DFT results

## Ba3Au [R-3m]
r2SCAN results
unit-cell parameter a: 4.706 angstrom
c-axis lattice parameter: 34.48 angstrom
mass per unit volume: 4.587 g cm⁻³
average nearest-neighbour interatomic distance: 3.623 angstrom
smallest interatomic separation: 3.262 angstrom

## Cd3Zn3S2Se4 [Pm]
r2SCAN results
unit-cell parameter a: 7.108 angstrom
lattice constant b: 4.091 angstrom
c-axis lattice parameter: 10.13 angstrom
mass per unit volume: 5.149 g cm⁻³
average nearest-neighbour interatomic distance: 2.458 angstrom
β (conventional cell): 90.26 °

## SrMg2O3 [Immm], (100) surface, 8.3 Å film
HSE06 results
theoretical direct gap E<sub>g</sub>,dir: 3.142 eV

## CaTlBr3, Na substituting for Ca in a sheet, 1 in 6
HSE06 results
substitution energy E<sub>sub</sub>: 4.0 eV

## Ag9ZnIn2 [P4/mmm], neutral Ag interstitial, 24-atom cell, from the pure elements
PET-OMat-S (machine-learned potential) results
energy of formation: 2.6 eV

## D019 WIr3 [P63/mmc], Cu substituting for Ir, 1 in 18
r2SCAN results
unit-cell parameter a: 5.498 angstrom
c-axis lattice parameter: 4.393 angstrom
⟨d⟩ from the doped site to its 12 NNs: 2.723 angstrom
change in average atomic volume: -0.497 %

## Ti<sub>3</sub>FeRh<sub>2</sub> [P4/mmm, tetragonal], (101) facet, slab thickness = 5.6 Å
r2SCAN results
remark: doubtful
mean density of states in a window of roughly ±0.2 eV centred on E<sub>F</sub>: 0.592 states/eV per atom

## CsCrTe2 [R-3m]
PBEsol results
hole effective mass (harmonic mean over directions): 0.503 mₑ
Hill shear modulus: 21.16 GPa
polycrystalline Young's modulus (Hill): 53.19 GPa
C11: 67.53 GPa
C12: 18.59 GPa
C13: 22.69 GPa

## LiLaPtSn [F-43m, cubic], nickel on the platinum site, substituted fraction x = 1/8
HSE06 results
theoretical largest gap near E<sub>F</sub>: 0.808 eV
theoretical occupied-unoccupied gap: 0.808 eV

## Pd<sub>5</sub>SnSe<sub>2</sub>, manganese on the palladium site (10-fold site) in a sheet, substituted fraction x = 1/20
PET-OMat-S+D3(BJ) (machine-learned potential) results
substitution energy E<sub>sub</sub>: -0.2 eV

## BaNiRuGe<sub>2</sub> [I-4m2, tetragonal], (100) facet, slab thickness = 6.1 Å
r2SCAN+rVV10 results
remark: doubtful
work function φ: 3.4 eV

## antifluorite Mg<sub>2</sub>C
PET-OMAD-S (machine-learned potential) results
E<sub>form</sub>: 0.2 eV/atom

## MoPt6Ni5 [Cmmm]
r2SCAN results
mean density of states in a window of roughly ±0.4 eV centred on E<sub>F</sub>: 0.955 states/eV per atom
degree of spin polarisation around E<sub>F</sub>: -43.79 %
largest atomic spin magnetic moment: 0.888 μB

## ordered MnRu<sub>2</sub>Sb<sub>0.5</sub>As<sub>0.5</sub> [P4/mmm, tetragonal]
LDA results
mean density of states in a window of roughly ±0.4 eV centred on E<sub>F</sub>: 0.681 states/eV per atom
degree of spin polarisation around E<sub>F</sub>: 61.00 %
largest atomic spin magnetic moment: 3.329 μB
magneto-crystalline anisotropy energy per atom (positive values indicate an easy axis): 0.099 meV atom⁻¹
volumetric magnetocrystalline anisotropy K<sub>mc</sub> (positive for easy axis, negative for easy plane): 1.141 MJ/m³
orbital contribution to the magnetic moment of the most magnetic element: 0.048 μB

## Sr<sub>8</sub>Bi<sub>3</sub>SbO<sub>2</sub> [Amm2, orthorhombic]
PBEsol results
effective mass of electrons: 0.19 mₑ

## La<sub>2</sub>Pt<sub>6</sub>Zn, slab model of the (0001) surface, slab thickness of about 12 Å, surface indexed in the ordered cell
PBEsol results
mean density of states in a window of roughly ±0.2 eV centred on E<sub>F</sub>: 0.267 states/eV per atom

## rock-salt CdS
PBEsol results
volume per atom: 20 A^3/atom
measured: CdS (F-43m): volume = 24.81 Å³/atom (diffraction)

## Y<sub>3</sub>Sc<sub>3</sub>In<sub>2</sub>N<sub>8</sub> [P2/m, monoclinic]
WC results
hole effective mass (harmonic mean over directions): 0.405 mₑ

## Ru<sub>6</sub>IrAg [P4/mmm, tetragonal], neutral missing silver atom, simulation box of 32 atoms
r2SCAN results
average outward movement of the atoms coordinating the defect site: -0.093 angstrom
displacement d<sub>max</sub> of the most displaced host atom: 0.131 angstrom

## Sc<sub>4</sub>AuSe<sub>3</sub> [P2/c, monoclinic]
optB88-vdW results
remark: doubtful: it includes the strain energy of another functional's geometry
E<sub>form</sub>: -1.5 eV/atom

## InGa<sub>2</sub>Sn [P4/nmm, tetragonal], (101) facet, slab thickness = 12.3 Å
HSE06 results
theoretical bandgap energy: 0.0 eV

## ordered Sr<sub>1.25</sub>Ca<sub>0.75</sub>Ni [P1, triclinic]
r2SCAN results
mass per unit volume: 3.239 g cm⁻³
average nearest-neighbour interatomic distance: 2.743 angstrom
unit-cell parameter a: 7.625 angstrom
lattice constant b: 7.627 angstrom
c-axis lattice parameter: 8.121 angstrom
mean nearest-neighbour (NN) distance of calcium for a coordination number of 3: 2.944 angstrom

## TiRu<sub>3</sub>Al<sub>2</sub> [P4/mmm, tetragonal], (110) facet, slab thickness = 8.5 Å
GAM results
theoretical bandgap energy: 0.0 eV

## InBr<sub>2</sub> [Pnna, orthorhombic], (001) facet, slab thickness = 10.3 Å
r2SCAN results
theoretical direct gap E<sub>g</sub>,dir: 2.913 eV

## Zr<sub>3</sub>In<sub>2</sub>Al [P4/mmm, tetragonal], (110) facet, slab thickness = 4.4 Å
r2SCAN results
work function φ: 3.7 eV

## ordered W<sub>0.5</sub>Mo<sub>0.5</sub>SeTe [C2/m, monoclinic]
vdW-DF results
remark: doubtful: it includes the strain energy of another functional's geometry
E<sub>form</sub>: -0.2 eV/atom

## TiMnRuSi [F-43m], neutral C interstitial, 32-atom cell
r2SCAN results
displacement d<sub>max</sub> of the most displaced host atom: 0.433 angstrom

## AgRh3Pt5 [Fmm2]
HSE06 results
volume per atom: 15 A^3/atom

## Ti2Pd2AlSb [I-42d]
r2SCAN results
remark: doubtful
effective mass of electrons: 0.94 mₑ

## beta-MoGe2 [I4/mmm], Ta substituting for Mo, 1 in 9
HSE06 results
substitution energy E<sub>sub</sub>: 0.1 eV

## ordered Rb<sub>2</sub>MgI<sub>0.5</sub>Cl<sub>0.5</sub>Br<sub>3</sub> [C2/m, monoclinic]
LDA results
effective mass of electrons: 0.33 mₑ

## monoclinic La<sub>2</sub>MnNiO<sub>6</sub>, (010) facet, slab thickness = 10.8 Å
BEEF-vdW results
electron affinity: 4.8 eV